| Crystal | Space group | System | Theory | Remark | Result | measured |
|---|---|---|---|---|---|---|
| (110) cubic GeRu surface | Pm-3m, #221 | 12.7 Å thick film | LDA (VWN) | - | calculated energy band gap 0.00 eV | bulk GeRu (B20 cubic, P213): band gap 0.15 eV (ceramic, electrical resistivity) |
| tetragonal Cd$_{5}$Se$_{4}$Te | I-4m2, #119 | - | PET-OMAD-S+D3(BJ) (machine-learned potential) | without LO-TO splitting | top zone-centre optical mode 197 cm^-1 | - |
| altaite (PbTe) | - | V$_{Pb}^{×}$, 32-atom simulation cell | DFT-PBE | - | mean radial displacement of the defect's first coordination shell (positive outward) 0.028 Å; largest atomic shift in the host crystal 0.041 Å | - |
| (010) orthorhombic Al$_{2}$As$_{2}$GaP surface | Imm2, #44 | 12.0 Å thick film | LAK | - | conduction band minimum below the vacuum level 3.92 eV | - |
| (100) orthorhombic B$_{2}$InSb$_{3}$ surface | Imm2, #44 | 3.9 Å thick film | DFT-PBE | - | IP 4.77 eV | - |
| trigonal As$_{4}$Ge$_{3}$ | P31c, #159 | As$_{Ge}^{×}$ (site 2 of 2), 28-atom simulation cell | MS2 | - | calculated highest occupied to lowest unoccupied eigenvalue gap 0.000 eV | - |
| tetragonal Al$_{5}$As$_{4}$P | I-4, #82 | - | DFT-PBEsol | - | C13 56.85 GPa; C33 111.7 GPa; C44 52.85 GPa; ν (Hill average) 0.271; estimated Vickers hardness (empirical correlation) 6.129 GPa; v$_{L}$ (polycrystal) 6.119 km/s | - |
| orthorhombic O$_{4}$Sn$_{3}$Zn | Amm2, #38 | sheet, 1L | PBE+D3(BJ) | - | heat of formation -1.17 eV atom⁻¹ | - |